First-principles data

WVSe2Te2, sheet, +1.5% uniaxial strain along a shortest lattice vector
functional: PW91
computed VBM–CBM gap: 0.00 eV

AlAs3Ga3Sb (Cm), [001] axis strained uniaxially by -0.8%
functional: HSE06@PBE
computed VBM–CBM gap: 1.11 eV

BaCaHf2O6 (barium calcium hafnium oxide) (P4/mmm)
functional: HSEsol
computed VBM–CBM gap: 5.11 eV

chromium monoselenide (CrSe) (P6_3/mmc)
functional: BLYP
computed VBM–CBM gap: 0.00 eV

beta-SnS (Cmcm), +1.6% uniaxial strain along [001]
functional: PBE0@PBE
remark: doubtful
computed VBM–CBM gap: 1.41 eV
experiment: unstrained SnS (Pnma): band gap = 1.01 eV (powder, diffuse reflectance spectroscopy)

CMoNZr (P3m1), [0001] axis strained uniaxially by +3%
functional: DFT (PBEsol)
computed VBM–CBM gap: 0.00 eV

LaYO3 (P3m1), +2% uniaxial strain along [11-20]
functional: HSE06@PBE
computed VBM–CBM gap: 5.89 eV

AlAs2In2P (P3m1)
functional: B3LYP
computed VBM–CBM gap: 1.28 eV

smithsonite (ZnCO3) (R-3c), +3% biaxial strain in the (10-10) plane, other dimensions held
functional: DFT (PBE)
computed VBM–CBM gap: 3.23 eV

ZnHgS2 (zinc mercury sulfide) (P-4m2), [100] axis strained uniaxially by -0.75%
functional: HSE06 hybrid DFT
computed VBM–CBM gap: 1.63 eV

BaAg2SnS4 (I222), +0.5% biaxial strain in the (001) plane
functional: PBE0@PBE
computed VBM–CBM gap: 2.07 eV
experiment: unstrained BaAg2SnS4 (orthorhombic, I222): band gap = 1.77 eV (single crystal)

MgCdZn2O4 (magnesium cadmium zinc oxide) (Amm2)
functional: HSE06@PBE
computed VBM–CBM gap: 2.23 eV

beta-Si3N4 (P63/m), +3% shear strain between [11-20] and [1-100]
functional: HSE06@PBE
computed VBM–CBM gap: 5.77 eV
experiment: unstrained Si3N4 (amorphous): band gap = 5.0 eV (stoichiometric)

hafnium zirconate (HfZrO4) (Pmmn), uniaxial ε_[010] = +3%, ε_⊥ = 0
functional: GW (G₀W₀@PBE)
computed VBM–CBM gap: 5.50 eV

MoSSe (P-6m2)
functional: PBE0@PBE
computed VBM–CBM gap: 1.82 eV
experiment: MoSSe (P3m1): optical gap = 1.68 eV (film, 1 layer, photoluminescence)

Sr2ZrSnO6 (strontium zirconium tin oxide) (I4/m)
functional: RPBE
computed VBM–CBM gap: 3.76 eV

HfPbO4 (Cmmm)
functional: GW (G₀W₀@PBE)
computed VBM–CBM gap: 1.73 eV

InGaSb2 (Ima2)
functional: DFT (PBE)
computed VBM–CBM gap: 0.00 eV
experiment: Ga0.5In0.5Sb (alloy, F-43m): band gap = 0.34 eV

ZrMoN2 (zirconium molybdenum nitride) (P-3m1), ε_biax = +1% in the (11-20) plane
functional: r²SCAN+rVV10
computed VBM–CBM gap: 0.00 eV

HfMoN2 (P4/nmm)
functional: DFT (PBE)
computed VBM–CBM gap: 0.00 eV

Sr3HfTi2O9 (strontium hafnium titanium oxide) (P4/mmm), under an applied pressure of 5 GPa
functional: DFT (PBEsol)
computed VBM–CBM gap: 1.84 eV

BiHfLiO6Sn (F-43m), under an applied pressure of 9 GPa
functional: HSE06 hybrid DFT
computed VBM–CBM gap: 2.58 eV

intermetallic GdInPb (P6_3/mmc)
functional: DFT (PBE)
computed VBM–CBM gap: 0.00 eV

rock-salt strontium monotelluride, ε_biax = -0.8% in the (001) plane
functional: PBEsol+SOC
computed VBM–CBM gap: 1.24 eV
experiment: unstrained SrTe (Fm-3m): smallest direct gap = 3.6 eV (optical spectroscopy)

Pb3STe2 (I4/mmm), uniaxial ε_[001] = +2.4%, ε_⊥ = 0
functional: DFT (PBEsol)
remark: doubtful: the gap is so narrow that the bands may be crossed or inverted
computed VBM–CBM gap: 0.13 eV

GeSe3Sn2 (P-3m1), ε_biax = +3% in the (10-10) plane
functional: HSE06 hybrid DFT
computed VBM–CBM gap: 0.00 eV

MgZnO2 (magnesium zinc oxide) (P4/nmm)
functional: PBE+D3(BJ)
computed VBM–CBM gap: 1.87 eV
experiment: MgZnO2 (alloy, P63mc): band gap = 4.5 eV (film)

Ti4Ir7Ge6 (titanium iridium germanide) (Im-3m)
functional: DFT (PBE)
computed VBM–CBM gap: 0.00 eV

Ge8SSe7 (Pm), +2.4% biaxial strain in the (001) plane
functional: r²SCAN+rVV10
computed VBM–CBM gap: 1.21 eV

HfZrSe4 (Pc), +2% biaxial strain in the (010) plane, other dimensions held
functional: DFT (PBEsol)
computed VBM–CBM gap: 0.77 eV

AgBr6K2Sb (Fm-3m), under an applied pressure of 1 GPa
functional: DFT-LDA
computed VBM–CBM gap: 0.39 eV

InLiTe (Pnma)
functional: HSE06@PBE
computed VBM–CBM gap: 0.84 eV